Simulation summary

[r²SCAN] BaCsI3 (space group Pnma, no. 62): length of lattice vector a = 9.326 Å, lattice constant b = 5.334 Å, lattice constant c = 20.42 Å, crystallographic density D_x = 4.256 g/cm^3, avg. NN distance r_NN = 3.540 Å, minimum nearest-neighbour distance = 3.423 Å [experiment: BaCsI3 (phase not stated): density 4.8 g/cm³ (single crystal, Eu-doped)]
[PBE+D3(BJ)] InS (space group P63/mmc, no. 194), freestanding sheet, 3 monolayers: conduction band minimum below the vacuum level = 4.77 eV
[LDA] GaBP2(11-20) (space group R3m, no. 160), slab thickness = 7.0 Å: surface energy σ = 0.90 J m⁻²
[HSE06@PBE] ZnCdSSe(11-20) (space group P3m1, no. 156), slab thickness = 8.0 Å: calculated VBM–CBM gap = 2.79 eV [experiment: Cd0.5Zn0.5S0.5Se0.5 (wurtzite, P63mc): band gap 2.45 eV (film, 300 K, optical transmission)]
[PBE+D3(BJ)] ZrHf2S6 (space group C2/m, no. 12): volume per atom = 21.7 A^3/atom
[vdW-DF-cx] ZnO (space group I4/mmm, no. 139), N at the O position, -0.8% (001) epitaxial strain, dopant fraction 1/16 (remark: doubtful: the moment doesn't fit the electron count, so bands are partly filled on this k-mesh): total spin moment per cell = 0.757 μ_B, highest spin moment of any atom = 0.230 μ_B
[GGA-PBEsol] Nb4CN(010) (space group P21/m, no. 11), slab thickness = 6.2 Å: electronic DOS in a window of about ±0.2 eV centered on the Fermi energy = 0.878 states/eV per atom
[GGA-PBEsol] CdAuMg2(110) (space group Fm-3m, no. 225), slab thickness = 9.4 Å: electronic DOS in a window of about ±0.2 eV centered on the Fermi energy = 0.327 states/eV per atom
[r²SCAN] ZnCdTe2 (space group Pmc21): calculated VBM–CBM gap = 1.52 eV
[MACE-MPA-0 (machine-learned potential)] thenardite (Na2SO4): volume per atom = 13.3 A^3/atom [experiment: volume 12.67 Å³/atom (diffraction)]
[GGA-PBEsol] Co2Fe2Mn(001) (space group C2/m, no. 12), slab thickness = 8.9 Å: magnetic moment = 2.19 μB/atom
[GGA-PBE] ZnMgO2 (space group P3m1, no. 156), Br at the O position (next to 3 Mg and 1 Zn), 1 out of 16: calculated max. energy gap near E_F = 1.274 eV, calculated ε(lowest unoccupied) − ε(highest occupied) = 0.000 eV [experiment: Mg0.5Zn0.5O (alloy): band gap 4.5 eV (film, metastable solid solution)]
[LDA] Si4CGe3 (space group Amm2), neutral Ge vacancy (site 2 of 2), 32-atom cell: electronic DOS in a window of about ±0.4 eV centered on the Fermi energy = 0.189 states/eV per atom
[r2SCAN+rVV10] NaCl-type ThN(001), slab thickness = 12.8 Å (remark: doubtful: it includes the strain energy of another functional's geometry): surface energy σ = 1.53 J m⁻²
[LAK] Zn3HgS4(010) (space group Cm, no. 8), slab thickness = 5.8 Å: conduction band minimum below the vacuum level = 3.66 eV
[HSEsol] CrBr2Cl, freestanding sheet: highest spin moment of any atom = 3.001 μ_B
[GGA-PBE] AlGaN2 (space group P3m1, no. 156), neutral N-site vacancy (next to 3 Al and 1 Ga), calculated in a cell of 32 atoms (remark: doubtful: the moment doesn't fit the electron count, so bands are partly filled on this k-mesh): total spin moment per cell = 0.540 μ_B, highest spin moment of any atom = 0.045 μ_B
[r²SCAN] ZrHfAs3Se (space group Cmm2, no. 35), P at the As position (5-fold site), biaxially strained by +3% in the ordered crystal's own (110) plane, 1 out of 12: electronic DOS in a window of about ±0.4 eV centered on the Fermi energy = 0.198 states/eV per atom
[GGA-PBE] AuPdSn2 (space group P-3m1), Ge substituting for Pd, 1 in 9: electronic DOS in a window of about ±0.4 eV centered on the Fermi energy = 0.416 states/eV per atom
[LDA] AgLi (space group R-3m, no. 166): bulk modulus B_0 = 62 GPa
[GGA-PBE] Cd2V2O7 (space group C2/m), (110) surface, 11.1 Å film: surface energy σ = 0.34 J m⁻²
[GGA-PBE] CsCl-type LaHg (space group Pm-3m), Sc substituting for La, 1 in 16 (remark: doubtful): electronic DOS in a window of about ±0.4 eV centered on the Fermi energy = 1.149 states/eV per atom
[GGA-PBE] TiSnSe4, In at the Sn position in a sheet, 25% In doping: electronic DOS in a window of about ±0.4 eV centered on the Fermi energy = 0.328 states/eV per atom
[vdW-DF-C09] GaCuSSe (space group Cc, no. 9), Br at the S position, in-plane biaxial strain of +0.75%, (001)-oriented ({001} in the tetragonal setting), 1 of 8 sites doped (remark: doubtful: it includes the strain energy of another functional's geometry): energy of substitution = 1.43 eV
[PBE+D3(BJ)] MoWSe4 (space group P-6m2, no. 187), neutral Se-on-Mo antisite, calculated in a cell of 24 atoms (remark: doubtful: the moment doesn't fit the electron count, so bands are partly filled on this k-mesh): total spin moment per cell = 0.625 μ_B, highest spin moment of any atom = 0.208 μ_B
[r2SCAN+D3(BJ)-ATM] CdO (space group P42/mnm, no. 136), neutral O-site vacancy, calculated in a cell of 32 atoms: calculated max. energy gap near E_F = 1.281 eV, calculated ε(lowest unoccupied) − ε(highest occupied) = 1.281 eV [experiment: undoped CdO (Fm-3m): optical gap 2.1 eV (mostly optical gaps, may exceed electronic gap)]
[r2SCAN+SOC] Nb3S4 (space group P63/m, no. 176): electronic DOS in a window of about ±0.4 eV centered on the Fermi energy = 0.423 states/eV per atom
[MACE-MPA-0 (machine-learned potential)] CoAl6 (space group C2/m), (100) surface, 8.6 Å film: surface energy σ = 0.69 J m⁻²
[r²SCAN] SnPd2Li (space group Fm-3m, no. 225), neutral Sn-on-Li antisite, calculated in a cell of 32 atoms: average outward breathing displacement of the defect's nearest neighbours = -0.016 Å, maximum host-atom displacement Δr_max = 0.098 Å
[MACE-MPA-0 (machine-learned potential)] Co3Mn3AsSb2 (space group P-62m, no. 189): volume per atom = 14.7 A^3/atom
[r2SCAN+D3(BJ)] HfSnSSe3 (space group P3m1), neutral Se vacancy (site 2 of 3), 24-atom cell, from the pure elements: formation energy E_f = 1.73 eV
[LDA] Pb4S3Se(10-10) (space group R-3m, no. 166), slab thickness = 3.6 Å: surface energy σ = 0.59 J m⁻²